Computed values

According to DFT (PBEsol), the (110) surface of MgPb2SeTe2 (I4mm) (d_slab = 9.4 Å) has a CBM depth below vacuum of 3.91 eV.

At the PBE+D3 level, the (001) surface of BaSeS3 (P21/m) (13.6 Å film) shows a CBM depth below vacuum of 3.92 eV.

At the DFT (PBE) level, a sheet of In2SeS (R3m) (4 layers) (remark: doubtful) shows a VBM depth below vacuum of 5.91 eV.

According to PBE+D3(BJ), 6R-tantalum(IV) sulfide has an atomic volume of 18.4 Å³ per atom. As measured, TaS2 (Fmm2) has a volume of 35.06 Å³/atom (diffraction).

According to DFT (PBEsol), the (100) surface of Pd3Cu (I4/mmm) (5.7 Å film) has an electronic density of states near the Fermi level (within about 0.2 eV) of 1.421 states/eV per atom.

According to DFT (r2SCAN), the (0001) surface of MgCuO3 (R-3) (18.2 Å film) has a work function Φ of 7.72 eV.

At the GW (G0W0 from PBE) level, ZrTiSi2N4O2 (P1) shows a calculated bandgap energy of 4.56 eV.

According to PBE+D3(BJ), a 2D form of brucite-type H2ZnO2 (layer count 2) has a calculated bandgap energy of 2.34 eV.

At the DFT (r2SCAN) level, the (110) surface of R-Nb2O5 (C2/m) (3.7 Å film) shows an average nearest-neighbour interatomic distance of 1.837 Å, a film thickness measured between the outermost atomic centers of 2.348 Å and a minimum nearest-neighbour distance of 1.810 Å.

At the DFT (PBEsol) level, the (110) surface of TiHfGe2Si2 (F222) (d_slab = 6.5 Å) shows an average nearest-neighbour interatomic distance of 2.504 Å, a film thickness measured between the outermost atomic centers of 6.089 Å and a minimum nearest-neighbour distance of 2.424 Å.

At the DFT-LDA level, Ca8SCl15 (Cm) (long dopant–dopant distance) (remark: doubtful: it includes the strain energy of another functional's geometry) shows a pair interaction energy E_int (negative values indicate attraction) of -0.009 eV.

At the AM05 level, TiZr4HfN6 (Cm) shows an electronic density of states near the Fermi level (within about 0.4 eV) of 0.296 states/eV per atom.

According to BLYP, the (010) surface of Ni2GeSi (Pmc21) (16.9 Å film) has an electronic density of states near the Fermi level (within about 0.2 eV) of 0.418 states/eV per atom.

At the PW91 level, hexagonal lithium peroxide (remark: doubtful: it includes the strain energy of another functional's geometry) shows an E_f of -1.52 eV atom⁻¹. Experimentally, it has a formation enthalpy of -634.3 kJ/mol for Li2O2 (298.15 K).

According to SevenNet-l3i5 (machine-learned potential), MoPt2-type Pt2V has an E_f of -0.56 eV atom⁻¹. Experiment gives Pt2V (Immm) a formation enthalpy of -111.6 kJ/mol, or -0.3856 eV/atom (direct synthesis calorimetry at 1473 K).

According to PBE+D3, the (010) surface of monoclinic sodium hydroxide (d_slab = 8.4 Å) (remark: doubtful: it includes the strain energy of another functional's geometry) has a γ_surf of 0.69 J m-2.